1. AgV3O2F6 (P2_1/c): PBE+U cell parameter a 5.746 angstrom, unit cell dimension b 5.000 angstrom, c lattice constant 10.73 angstrom, angle β between the conventional lattice vectors a and c 98.40 °
2. ordered Sb2S1.5Te1.5 (C2/m), +1% (001) biaxial strain: PBE+D3(BJ) cell parameter a 20.34 angstrom, unit cell dimension b 4.113 angstrom, c lattice constant 6.858 angstrom, ρ 5.613 g cm⁻³, ⟨dNN⟩ 2.770 angstrom, shortest Sb–X distance (X in the first shell) 2.590 angstrom
3. SnGe3Si2N8 (Pm): PBE cell parameter a 8.036 angstrom, unit cell dimension b 3.100 angstrom, c lattice constant 8.134 angstrom, ρ 4.734 g cm⁻³, ⟨dNN⟩ 1.802 angstrom, angle β between the conventional lattice vectors a and c 119.1 °
4. zirconium disulfide (ZrS2) (Pca2_1), uniaxial strain ∥ [100]: -0.75%: PBEsol cell parameter a 6.328 angstrom, unit cell dimension b 6.031 angstrom, c lattice constant 6.099 angstrom, ρ 4.433 g cm⁻³, ⟨dNN⟩ 2.510 angstrom, shortest Zr–X distance (X in the first shell) 2.462 angstrom [expt.: unstrained ZrS2 (C6 (CdI2 type), P-3m1): density = 3.87 g/cm³ (298 K)]
5. LiNiAs2O7 (P21): PBE+U cell parameter a 4.957 angstrom, unit cell dimension b 8.262 angstrom, c lattice constant 7.415 angstrom, angle β between the conventional lattice vectors a and c 109.3 °
6. BaZnOSe (Pm), -3% biaxial strain in the (001) plane: PBE cell parameter a 7.006 angstrom, unit cell dimension b 3.727 angstrom, c lattice constant 13.82 angstrom, ρ 5.500 g cm⁻³, ⟨dNN⟩ 2.267 angstrom, shortest Zn–X distance (X in the first shell) 1.894 angstrom
7. ordered Ge0.5Si0.5O2 (Cmmm), uniaxial strain ∥ [001]: -2.4%: PBEsol cell parameter a 6.117 angstrom, unit cell dimension b 6.172 angstrom, c lattice constant 2.718 angstrom, ρ 5.331 g cm⁻³, ⟨dNN⟩ 1.801 angstrom, shortest Ge–X distance (X in the first shell) 1.841 angstrom
8. H4MnO2Br2 (C2/m), uniaxial strain ∥ [010]: +1%: r2SCAN (remark: not the ground state) cell parameter a 7.756 angstrom, unit cell dimension b 8.969 angstrom, c lattice constant 3.880 angstrom, ρ 3.130 g cm⁻³, ⟨dNN⟩ 1.414 angstrom, shortest O–X distance (X in the first shell) 0.976 angstrom [expt.: unstrained H4MnO2Br2 (CoCl2·2H2O type, monoclinic, C2/m): density = 3.102 g/cm³ (298 K, X-ray density)]
9. Na2SnPbI6 (P4/mmm), P = 3 GPa: PBEsol cell parameter a 8.322 angstrom, c lattice constant 5.926 angstrom, ρ 4.585 g cm⁻³, ⟨dNN⟩ 3.176 angstrom, shortest Sn–X distance (X in the first shell) 2.910 angstrom, distance from tin to the furthest atom in its first coordination sphere 2.963 angstrom
10. palladium (Pd) (Fm-3m), P = 2.5 GPa: PBEsol cell parameter a 3.857 angstrom, ρ 12.31 g cm⁻³, ⟨dNN⟩ 2.728 angstrom, shortest Pd–X distance (X in the first shell) 2.728 angstrom, distance from palladium to the furthest atom in its first coordination sphere 2.728 angstrom, (V − V0)/V0 -1.172 % [expt.: Pd (Fm-3m) at ambient pressure: a = 3.891 Å; Pd (cubic, Fm-3m) at ambient pressure: density = 11.97 g/cm³ (273.15 K)]
11. L12 Pt3Sn (Pm-3m): PBE cell parameter a 4.060 angstrom, ρ 17.46 g cm⁻³, ⟨dNN⟩ 2.871 angstrom, shortest Pt–X distance (X in the first shell) 2.871 angstrom, distance from platinum to the furthest atom in its first coordination sphere 2.871 angstrom [expt.: a = 3.993 Å (ordered Cu3Au type)]
12. LaYMn2O6 (P-3m1): PBEsol cell parameter a 3.681 angstrom, c lattice constant 11.15 angstrom, ρ 5.506 g cm⁻³, ⟨dNN⟩ 1.989 angstrom
13. ordered Ga0.4Al0.6P0.6As0.4 (Cm), -4.5% (100) biaxial strain: PBE cell parameter a 13.16 angstrom, unit cell dimension b 3.782 angstrom, c lattice constant 9.261 angstrom, ρ 3.734 g cm⁻³, ⟨dNN⟩ 2.346 angstrom, shortest Al–X distance (X in the first shell) 2.331 angstrom
14. MnMoGe2 (P2_1), -2% (001) biaxial strain: PBE cell parameter a 4.835 angstrom, unit cell dimension b 4.784 angstrom, c lattice constant 5.016 angstrom, ρ 8.476 g cm⁻³, ⟨dNN⟩ 2.475 angstrom, shortest Ge–X distance (X in the first shell) 2.459 angstrom
15. L10 FePt (P4/mmm), +0.5% biaxial strain in the (001) plane: PBEsol cell parameter a 2.699 angstrom, c lattice constant 3.698 angstrom, ρ 15.47 g cm⁻³, ⟨dNN⟩ 2.657 angstrom, shortest Pt–X distance (X in the first shell) 2.657 angstrom, distance from platinum to the furthest atom in its first coordination sphere 2.699 angstrom [expt.: unstrained FePt (tetragonal, P4/mmm): a = 2.72, c = 3.72 Å (primitive tetragonal cell, X-ray powder diffraction); unstrained FePt (tetraferroplatinum, P4/mmm): density = 15.07 g/cm³]
16. La3Ge7 (Cmmm): PBEsol cell parameter a 4.159 angstrom, unit cell dimension b 25.19 angstrom, c lattice constant 4.308 angstrom, ρ 6.807 g cm⁻³, ⟨dNN⟩ 2.931 angstrom